According to DFT-PBEsol, tetragonal HgMn2Te3 in I-4m2 (spins ferromagnetic) has a net magnetic moment μ of 1.64 Bohr magnetons per atom.

According to HSE06@PBE, trigonal ordered Ga0.625Al0.375Se in P3m1 (+2% biaxial strain in the (0001) plane) has a computed electronic band gap of 1.47 eV.

At the DFT (LDA) level, hexagonal HgGeSe2 in P-6m2 (remark: doubtful: it includes the strain energy of another functional's geometry) shows a formation enthalpy of 0.10 eV per atom.

At the DFT (LDA) level, GaAl3P3As in R3m (+2.4% uniaxial strain along [0001], other dimensions held) shows an effective mass of electrons of 0.33 m_0.

According to DFT-r2SCAN, Ba2ScTaO6 in Pmm2 (-3% uniaxial strain along [100]) has a computed electronic band gap of 2.13 eV. Experimentally, unstrained Ba2ScTaO6 (Fm-3m) has a band gap of 4.66 eV (powder, diffuse reflectance).

According to DFT (LDA), hexagonal Mn5Si3 in P63/mcm (-1% uniaxial strain along [11-20]) has a density of electronic states g(E) within roughly 0.4 eV on either side of the Fermi level of 1.112 states/eV per atom, a strain energy of 1.545 meV/atom and a σ (uniaxial, tension positive) of -4.409 GPa.

At the DFT-PBE level, TiHfCN in P4/mmm shows a density of electronic states g(E) within roughly 0.2 eV on either side of the Fermi level of 0.309 states/eV per atom and a Fermi velocity averaged over the Fermi surface of 6.454 10⁵ m/s.

At the DFT-r2SCAN level, hexagonal BeNaCsF4 in P63 shows a formation enthalpy of -3.27 eV per atom.

At the vdW-DF-C09 level, hexagonal Pd4GeGa in P-6m2 shows a computed electronic band gap of 0.00 eV.

According to DFT-PBEsol, orthorhombic ordered Sn0.5Si0.5O2 in C2221 has an average volume per atom of 16.2 Å3/atom.

At the DFT-r2SCAN level, In2PAs in F-43m shows a formation enthalpy of -0.37 eV per atom.

At the DFT-PBE level, rhombohedral AlGa2InO6 in R3 (remark: doubtful: it includes the strain energy of another functional's geometry) shows a formation enthalpy of -1.98 eV per atom.

According to MACE-MPA-0 (machine-learned potential), monoclinic ordered Mg0.75Cd0.25O in C2/m has a formation enthalpy of -2.36 eV per atom.

At the PET-OMat-S (machine-learned potential) level, orthorhombic PtMnTe2 in Imm2 shows an average volume per atom of 22.3 Å3/atom.

At the DFT-PBE level, orthorhombic PdSr in Cmcm shows an average volume per atom of 27.8 Å3/atom.

At the TPSS level, NaCl-type potassium bromide shows an isotropic Poisson ratio (VRH) of 0.256, a longitudinal wave speed cL in a polycrystal of 2.896 km/s, a speed of sound (shear waves, polycrystal) of 1.659 km/s and a Debye characteristic temperature from elastic data of 162.6 K. In experiments on it, the Poisson's ratio is 0.3 (rocksalt), the longitudinal speed of sound is 3.08 km/s (298 K), the transverse speed of sound is 1.696 km/s (rock salt, single crystal, 300 K, Hill average of single-crystal constants, ultrasonic pulse) and the Debye temperature is 185 K (calorimetric).

At the DFT (LDA) level, CuCo2CrO4 in C2/m (+0.5% biaxial strain in the (001) plane) shows a net magnetic moment μ of 0.51 Bohr magnetons per atom.

At the DFT-PBE level, cubic InMn3C in Pm-3m (on the lattice of Ti3InC) shows a computed electronic band gap of 0.00 eV.

According to DFT-PBE, trigonal MoWSe3Te in P3m1 has a computed minimum direct band gap of 0.738 eV.

At the DFT-PBEsol level, orthorhombic BiCaI in Fmmm (at 2 GPa) shows a density of electronic states g(E) within roughly 0.2 eV on either side of the Fermi level of 0.246 states/eV per atom.

According to DFT-HSE06, rhombohedral In3LaB4O12 in R32 has a computed electronic band gap of 5.02 eV.

According to PBE+U, orthorhombic PtCr2O5 in Cmcm has a formation enthalpy of -1.71 eV per atom.

According to DFT-PBE, tetragonal Ca2AsVO6 in I4/m has a formation enthalpy of -2.26 eV per atom.

According to HSEsol, rhombohedral AlGaLu2O6 in R3 (on the lattice of In2GaAlO6) has a computed minimum direct band gap of 5.941 eV.